Formula, Symmetry, Theory, Remark, Vickers hardness (empirical model) [GPa], Aggregate compressional wave velocity V_P [km s⁻¹], Aggregate shear-wave velocity V_S [km s⁻¹], θ_D from the mean sound velocity [K], experiment
indium monoantimonide-I, -, LAK, doubtful, 3.175, 3.569, 2.009, 198.4, "Knoop hardness 2.2 GPa (sphalerite, 25 g load), longitudinal speed of sound 3.59 km/s (293 K), transverse speed of sound 1.91 km/s (293 K), Debye temperature 206 K (calorimetric, limit T to 0 K)"
cubic boron monophosphide, -, PET-OMAD-S (machine-learned potential), -, 20.15, 10.59, 6.662, 966.3, "Knoop hardness 3200 kgf/mm² (sphalerite), Debye temperature 985 K"
B4SbP3, P-43m, PET-OMAD-S (machine-learned potential), -, 16.38, 8.293, 5.117, 716.1, -
diamond cubic Si, Fd-3m, vdW-DF2, -, 9.207, 8.483, 5.322, 625.9, "microindentation hardness 11.27 GPa, longitudinal speed of sound 9050 m/s (average value), transverse speed of sound 5.35 km/s (298 K, isotropic average from elastic moduli), Debye temperature 625 K (diamond type)"
diamond-cubic Ge, Fd-3m, rev-vdW-DF2, -, 6.276, 4.740, 2.885, 328.2, "Knoop hardness 750 kgf/mm², or 7.35 GPa, longitudinal speed of sound 5400 m/s, transverse speed of sound 3.1 km/s (293 K), Debye temperature 374 K"
cubic aluminum monophosphide, -, PET-OMat-S+D3(BJ) (machine-learned potential), -, 7.196, 7.985, 4.480, 544.4, "microindentation hardness 5.5 GPa, Debye temperature 687 K (300 K)"
zinc-blende GaP, F-43m, PET-OMat-S (machine-learned potential), -, 7.539, 5.946, 3.530, 422.7, "Knoop hardness 8.24 GPa, longitudinal speed of sound 6.32 km/s (298 K), transverse speed of sound 3.75 km/s, Debye temperature 445 K (cubic, 300 K)"
cubic boron monoarsenide, -, PET-MAD-S 1.6 (machine-learned potential), -, 18.06, 7.451, 4.796, 655.4, "Knoop hardness 1900 kgf/mm² (sphalerite), Debye temperature 800 K (zincblende)"
zincblende gallium monoarsenide, F-43m, GFN1-xTB (tight binding), -, 4.507, 4.375, 2.446, 280.7, "microindentation hardness 7.5 GPa, longitudinal speed of sound 5.24 km/s, transverse speed of sound 3.35 km/s (single crystal, 300 K, piezoelectrically active shear mode), Debye temperature 344 K (zincblende, 300 K)"
zincblende indium mononitride, -, GGA-PBEsol, -, 7.962, 5.460, 2.764, 370.0, "InN (P63mc): Vickers hardness 11.2 GPa; InN (wurtzite, P63mc): Debye temperature 660 K (calorimetric, calorimetry)"
zincblende Sn0.5Ge0.5, -, GGA-PBEsol, -, 4.564, 4.102, 2.341, 252.7, -
ordered InSb0.75P0.25, P-43m, r²SCAN, -, 3.565, 3.813, 2.083, 216.4, -